Simulation summary

a tetragonal BaFe<sub>2</sub>As<sub>2</sub>(101) slab in #139 (11.3 Å slab) was studied in r2SCAN meta-GGA (remark: doubtful), where its electronic density of states near the Fermi level (within about 0.2 eV) equals 0.965 states/eV per atom.
Within r2SCAN meta-GGA, a sheet of Al5InSe4S2 is found to have an average distance from each atom to its closest neighbor of 2.399 Å, a geometric thickness (center to center of the outermost atoms) of 5.004 Å, a lattice parameter along the a axis of 3.740 Å, a unit-cell edge length b of 19.46 Å, an average bond length from In to its 4 closest atoms of 2.572 Å and an average bond length from Al to its 4 closest atoms of 2.466 Å.
ordered Ge<sub>1.5</sub>Si<sub>1.5</sub>C in #156 was studied in DFT (PBEsol), where its electronic density of states near the Fermi level (within about 0.4 eV) equals 0.155 states/eV per atom.
Within HSE06@PBE, a Na<sub>2</sub>CdSnS<sub>4</sub>(001) slab in #121 (6.6 Å slab) is found to have a valence band maximum below the vacuum level of 7.11 eV.
Within SevenNet-l3i5+D3(BJ) (machine-learned potential), Zn<sub>2</sub>HfSnO<sub>6</sub> in #8 is found to have a formation energy per atom of -2.13 eV atom⁻¹.
V2TaNbO8 in Pmm2 was studied in DFT-LDA, where its magnetic moment per atom equals 0.31 μB per atom.
Within DFT (PBE), a (001)-oriented slab of NbB (roughly 8 Å in thickness, outermost Nb sites occupied by V) is found to have a work function φ of 4.06 eV.
A two-dimensional crystal of TiVTe<sub>4</sub> in #10 (1-layer slab) was studied in PBE+D3(BJ), where its formation energy per atom equals -0.34 eV atom⁻¹.
A neutral vacancy on the arsenic sublattice (V<sub>As</sub>) in BiAs in #160 (32-atom simulation cell, As-rich chemical potentials) was studied in PET-MAD-S 1.6 (machine-learned potential), where its defect formation energy equals 0.99 eV.
Within PBE+D3(BJ), Sn2GeSSe5 in Cm is found to have a formation energy per atom of -0.31 eV atom⁻¹.
an AuAgZn<sub>2</sub>(110) slab in #225 (8.8 Å slab) was studied in DFT (PBEsol), where its surface energy σ equals 0.98 J/m^2.
Within DFT (PBEsol), an ordered PtGe<sub>0.5</sub>Si<sub>0.5</sub>(001) slab in #4 (16.3 Å slab) is found to have an electronic density of states near the Fermi level (within about 0.2 eV) of 0.310 states/eV per atom.
Measurements on VCo2Al (Fm-3m) find an ordered moment of 0.92 μB (for Co). VCo2Al in Fm-3m was studied in DFT (PBEsol), where its electronic density of states near the Fermi level (within about 0.4 eV) equals 0.715 states/eV per atom and its largest on-site spin moment equals 0.893 μB.
Within DFT (PBEsol), a Ga<sub>2</sub>AlP<sub>2</sub>As(010) slab in #8 (3.9 Å slab) is found to have an average distance from each atom to its closest neighbor of 2.312 Å, a slab thickness between the outermost nuclei of 2.644 Å and a minimum interatomic distance of 2.283 Å.
Within vdW-DF-C09, a HfVSi<sub>4</sub>(010) slab in #38 (7.1 Å slab) is found to have an electronic density of states near the Fermi level (within about 0.2 eV) of 0.427 states/eV per atom.
a NbWCN(11-20) slab in #156 (5.8 Å slab) was studied in r2SCAN+SOC (remark: doubtful: it includes the strain energy of another functional's geometry), where its surface energy σ equals 3.42 J/m^2.
Experimentally, Si (Fd-3m) has a volume of 20.02 Å³/atom (300 K, diffraction). Within PET-OMat-S (machine-learned potential), Si in #221 is found to have an average volume per atom of 16.1 Å³ per atom.
Within MACE-MPA-0 (machine-learned potential), MgGeSn2O6 in R3 is found to have a Hill shear modulus of 41.81 GPa, an E<sub>Hill</sub> of 112.9 GPa, a C11 of 209.2 GPa, a C12 of 133.6 GPa, a C13 of 82.59 GPa and a C33 of 154.0 GPa.
Within DFT (PBEsol), a WMo<sub>2</sub>(10-10) slab in #164 (15.4 Å slab) is found to have an average distance from each atom to its closest neighbor of 2.628 Å, a slab thickness between the outermost nuclei of 13.74 Å and a minimum interatomic distance of 2.509 Å.
Ta2TiC3 in Immm was studied in WC, where its electronic density of states near the Fermi level (within about 0.2 eV) equals 0.311 states/eV per atom.
Within DFT-LDA, a HfZr<sub>2</sub>S<sub>6</sub>(11-20) slab in #164 (4.7 Å slab) is found to have a work function φ of 5.21 eV.
Within DFT (PBEsol), the (010) surface of CoFe in Imma (4.0 Å film) is found to have a work function φ of 4.85 eV.
Within DFT (PBEsol), the (11-20) surface of ZrSiC2 in P63mc (5.0 Å film) is found to have an electron affinity (EA) of 3.69 eV.
Within rSCAN, Ti<sub>2</sub>VFe<sub>3</sub> in #164 (remark: doubtful) is found to have a magnetic moment per atom of 0.29 μB per atom.
Within DFT (PBEsol), a neutral vacancy on the chlorine sublattice (V<sub>Cl</sub>) (site 2 of 2) in ordered KCl<sub>0.75</sub>Br<sub>0.25</sub> in #166 (32-atom supercell under +1% (0001) biaxial strain ({111} of the parent cubic lattice)) is found to have an average outward displacement of the defect's nearest neighbors of 0.040 Å and a maximum displacement of a host atom from its unrelaxed position of 0.040 Å.
Within r2SCAN meta-GGA, a two-dimensional crystal of HfTaSe<sub>4</sub> (in-plane strain ε<sub>xx</sub> = ε<sub>yy</sub> = -3%) is found to have an electronic density of states near the Fermi level (within about 0.4 eV) of 0.330 states/eV per atom.
Within PBE+D3(BJ), the (010) surface of LiAuAsCl in Pmmn (11.9 Å film) (remark: doubtful: it includes the strain energy of another functional's geometry) is found to have a surface energy σ of 0.67 J/m^2.
an IrInBi(110) slab in #216 (9.1 Å slab) was studied in DFT-LDA, where its work function φ equals 4.59 eV.
Sr<sub>2</sub>Pt<sub>5</sub>Cd<sub>5</sub> in #38 was studied in PET-OMAD-S (machine-learned potential), where its K<sub>0</sub> equals 103 GPa.
Within RPBE, Se substituting for Cl in H6AlO4Cl in C2/c (1 in 4) is found to have a total magnetic moment per cell of 1 μB and a largest on-site spin moment of 0.372 μB.
a W<sub>2</sub>MoSiGe<sub>5</sub>(001) slab in #5 (6.7 Å slab) was studied in DFT (PBE), where its theoretical E<sub>g</sub> equals 0.00 eV.
In the lab, AgInSe2 (I-42d) shows a band gap of 1.2 eV (powder, optical band gap). tetragonal AgInSe<sub>2</sub> was studied in r2SCAN meta-GGA, where its theoretical smallest direct gap equals 0.373 eV.